DFT (PBE) gives a sheet of ordered AlSe0.5S0.5 (biaxial in-plane strain ε = -2%) (remark: doubtful) an E_vac − E_CBM of 3.95 eV.

RPBE predicts that ordered Si0.5Sn0.5 in No. 15 has an E_f of 0.12 eV/atom.

In experiments on TiO2 (rutile, P42/mnm), the density is 4.25 g/cm³. DFT (PBEsol) gives TiO2 in P3221 a theoretical density of 2.252 g cm⁻³, a mean distance to the closest neighbouring atom of 1.806 angstrom, an a of 5.706 angstrom, a cell length c of 6.266 angstrom and an average Ti-site bond length (4 nearest neighbors) of 1.806 angstrom.

In experiments on Y3TaO7 (C2221), a = 7.424, b = 10.476, c = 7.452 Å (diffraction, on the paper's own axes). DFT (PBEsol) predicts that Y3TaO7 in C2221 (+3% biaxial strain in the (001) plane) has an a of 7.690 angstrom, a b-axis length of 10.75 angstrom, a cell length c of 7.254 angstrom, a theoretical density of 6.199 g cm⁻³, a mean distance to the closest neighbouring atom of 2.107 angstrom and a minimum first-shell coordination distance d_min of Ta of 1.931 angstrom.

GW (G0W0 from PBE) gives YInN2 in No. 164 a calculated energy band gap of 1.30 eV.

RPBE gives B2PN in P-4m2 a conduction-band effective mass of 0.31 m_0.

DFT (PBEsol) gives ordered W0.5Mo0.5O3 in No. 99 (biaxial ε∥ = -2.4%, (001) plane) an a of 5.177 angstrom, a theoretical density of 5.705 g cm⁻³, a mean distance to the closest neighbouring atom of 1.795 angstrom and a maximum distance from Mo to its first-shell neighbors of 1.862 angstrom.

PET-OMat-S (machine-learned potential) gives Li2Al2SiGe3O12 in P1 (-1.6% uniaxial strain along [100]) an atomic volume of 10.7 Å³ per atom.

revPBE gives RuCo2PtAl4 in No. 65 (biaxial ε∥ = -1.5%, (001) plane) a density of states within about 0.2 eV of the Fermi energy of 0.318 states/eV per atom.

r2SCAN+D3(BJ)-ATM predicts that Sr3BAsO3 in No. 194 (using the Ba3BAsO3 cell parameters) has a conduction-band effective mass of 0.25 m_0.

HSE06@PBE gives ordered Ga0.5Al0.5P0.25As0.75 in No. 115 (biaxial ε∥ = -0.5%, (001) plane) a calculated lowest direct band-gap energy E_dir of 1.949 eV.

As measured, KRuO4 (I41/a) has an ordered moment of 0.57 μB (for Ru, estimated from a single weak magnetic reflection, at 3.5 K, by neutron diffraction, on a powder). DFT (PBE) predicts that potassium tetraoxoruthenate(VII) (KRuO4) in No. 88 has a largest local spin magnetic moment μ_spin of 0.366 μ_B.